DFT results

Formula	Space group	System	experiment	Theory	Remark	Result
In2B3N5	I-4m2	at 2 GPa	-	r2SCAN+D3(BJ)	without LO-TO splitting	ω_max(Γ) 1058 cm-1
orthorhombic MoV3C4	No. 25	-	-	GFN1-xTB (tight binding)	-	atomic volume 11.1 Å3/atom
Ga2S2Te	Cc	+3% uniaxial strain along [100]	-	r2SCAN+SOC	-	strain energy per atom 3.368 meV atom⁻¹; uniaxial stress (tension positive) 1.321 GPa
indium vanadate-III	-	-	highest zone-centre phonon 918 cm⁻¹ (Raman)	PET-OMAD-S (machine-learned potential)	without LO-TO splitting	ω_max(Γ) 922 cm-1
orthorhombic K4Cu3Ag	No. 25	-	-	r²SCAN	-	atomic volume 32.6 Å3/atom
trigonal CdHg3Bi4As4	No. 156	-	-	HSE06	-	formation energy from the elements 0.07 eV per atom
tetragonal IrCu8	No. 139	under uniaxial strain of +0.75% in the [110] direction	-	r²SCAN	-	calculated energy band gap 0.00 eV
ZrTiSn2S2Se6	Cm	-	-	optB88-vdW	doubtful: the cell and its end members may not have kept one structure	formation energy referenced to the P3m1 phases of TiSnSSe3 and ZrSnSSe3 2.172 meV atom⁻¹
post-perovskite magnesium metagermanate	-	+2% equibiaxial strain in (010)	-	PET-MAD-S 1.6+D3(BJ) (machine-learned potential)	-	strain energy per atom 10.28 meV atom⁻¹; mean in-plane normal stress in the tension-positive convention 8.850 GPa
monoclinic VTi3Si2Ge2	No. 6	lattice fixed to that of ZrTi3Si2Ge2	-	r²SCAN	-	electron-phonon mass enhancement parameter λ 0.327; mean free path l_e of conduction electrons at 300 K 4.260 nm
HfZr4Cu	P4/mmm	on the lattice of HfZr4Ag	-	r²SCAN	-	calculated energy band gap 0.00 eV
monoclinic Ni3Sn4	No. 12	external pressure of 5 GPa	-	TPSS	-	DOS near E_F (about ±0.2 eV) 0.385 states/eV per atom
Ti4NbCo3	P4/mmm	-	-	r²SCAN	doubtful: the cells may be in different spin or electronic states, so their differences needn't come from the stated change	formation energy from the elements -0.30 eV per atom
Ca3Al	Pm-3m	-	-	vdW-DF3-opt1	-	atomic volume 30.3 Å3/atom
cubic CaMgNi4	No. 216	-	-	PBEsol	-	calculated energy band gap 0.00 eV
orthorhombic In3Al2P3As2	No. 44	-	-	GFN1-xTB (tight binding)	-	softest optical mode frequency at q = 0 (negative if unstable) 24.79 cm-1